First-principles data

With r²SCAN, we obtain for rhombohedral ZrNiSi₄ (R3̄m) a bulk modulus of 139 GPa.
Calculations on HfAu5Al4 (P4/mmm) (on the lattice of HfIr5Al4) with r2SCAN+SOC yield a computed band gap of 0.00 eV.
With HSEsol+SOC, we obtain for BaLa2SnO6 (R3) a lowest optical phonon at the zone centre (negative if imaginary) of 86.59 cm⁻¹.
Calculations on rhombohedral YGaCO (R3̄m) with GGA-PBEsol yield a volume of 13.4 Å³/atom.
With N12, we obtain for cubic CuGaSn (F4̄3m) a lowest optical phonon at the zone centre (negative if imaginary) of 132.7 cm⁻¹.
With r²SCAN, we obtain for monoclinic InAgAs₂ (P2/m) a volume of 22.8 Å³/atom.
Calculations on orthorhombic Cu₂SiSe₃ (Imm2) with r²SCAN (remark: without LO-TO splitting) yield a highest zone-center phonon of 427 cm-1.
Calculations on rhombohedral lithium metaaluminate (R3̄m) with r2SCAN+D3(BJ) (remark: doubtful: it includes the strain energy of another functional's geometry) yield a formation energy of -2.82 eV/atom. In experiments on LiAlO2 (P41212), the formation enthalpy is -1190 kJ/mol (298 K, Kubaschewski's thermochemical tables).
Calculations on triclinic copper(II) metavanadate (P1̄) with PBEsol+SOC yield a largest spin moment on one atom of 0.562 μB and a largest orbital moment on one atom, in size of 0.060 μB. Measurements on it find an ordered moment of 0.72 μB (triclinic, for Cu, 0 K, powder neutron diffraction with NMR extrapolation).
With r²SCAN, we obtain for VPtNi (P-6m2) a volume of 12.9 Å³/atom.
With GGA-PBEsol, we obtain for ScAgF4 (P4/mmm) (remark: without LO-TO splitting) a highest zone-center phonon of 452 cm-1.
Calculations on trigonal Ca₃Zn₅S₅Se₃ (P3m1) with r²SCAN yield a hole mass (harmonic mean over directions) of 0.479 m_e.
With GGA-PBEsol, we obtain for cubic SrCu₂ (Fd3̄m) a volume of 18.5 Å³/atom.
With PET-MAD-S 1.6 (machine-learned potential), we obtain for rhombohedral In₄S₃ (R3̄m) (remark: without LO-TO splitting) a highest zone-center phonon of 175 cm-1.
Calculations on orthorhombic KTlS₃ (Cmc2₁) with GGA-PBEsol yield a volume of 25.4 Å³/atom.
With SCAN+rVV10, we obtain for orthorhombic Cs₄KClI₄ (Immm) a computed band gap of 4.27 eV.
With HSE, we obtain for tetragonal HfRh₂Cu (P4/mmm) a bulk modulus of 203 GPa.
Calculations on rhombohedral Be₃Zn₂Se₂Te₃ (R3m) with PBE0 yield a computed band gap of 2.71 eV.
With SG4, we obtain for TaSiC2 (Pmn21) a formation energy of 0.09 eV/atom.
Calculations on rhombohedral HfSH₂ (R3m) with r²SCAN yield a volume of 10.9 Å³/atom.
With MACE-MPA-0+D3(BJ) (machine-learned potential), we obtain for rhombohedral zinc aluminum sulfide (R3̄m) a volume of 20.3 Å³/atom. Measurements on ZnAl2S4 (Fd-3m) find a volume of 17.88 Å³/atom (diffraction).
Calculations on monoclinic Si₄Ge₃C (Cm) with vdW-DF3-opt2 yield a density of states within about 0.4 eV of the Fermi level of 0.084 states/eV per atom.
Calculations on monoclinic Ba₂ZnO₂BrCl (Cm) with MACE-MPA-0 (machine-learned potential) yield a formation energy of -2.33 eV/atom.
With HSE, we obtain for tetragonal LaCu₂SiAs (I4mm) a computed band gap of 0.00 eV.
Calculations on rhombohedral elemental selenium (R3̄) (at 2 GPa) with DFT-LDA (remark: without LO-TO splitting) yield a highest zone-center phonon of 188 cm-1. In experiments on Se (trigonal, P3121) at ambient pressure, the highest zone-centre phonon is 237 cm⁻¹ (A1 Raman).
Calculations on monoclinic CuZnAlSe₃ (Cm) with r²SCAN yield a mean distance from the Al site to its 4 nearest neighbours of 2.413 Å.
With r²SCAN, we obtain for orthorhombic ZrRhPdCu (Pmmm) (on the lattice of ZrRhPdAu) (remark: without LO-TO splitting) a highest zone-center phonon of 178 cm-1.
Calculations on monoclinic BaAsPN₄ (Cc) with EV93 yield a mean electronic relative permittivity of 4.800 and a long-wavelength refractive index (mean over directions) of 2.191.
Calculations on cubic Ta₃In (Pm3̄n) with GGA-PBEsol yield a lowest optical phonon at the zone centre (negative if imaginary) of 64.42 cm⁻¹.
Calculations on trigonal CsTiO₆Cl (P312) (-2.4% biaxial strain in the (0001) plane) with r²SCAN yield an energy relative to the unstrained cell of 14.37 meV/atom and a mean in-plane stress, positive in tension of -6.404 GPa.
With r²SCAN, we obtain for tetragonal RbScO₂ (P4/nmm) an electron effective mass of 1.10 m_e.
Calculations on orthorhombic cobalt monoboride (Pnma) (+0.8% biaxial strain in the (001) plane) with r²SCAN yield a volume of 7.6 Å³/atom. Experiment gives unstrained CoB (Pnma) a volume of 7.86 Å³/atom (diffraction).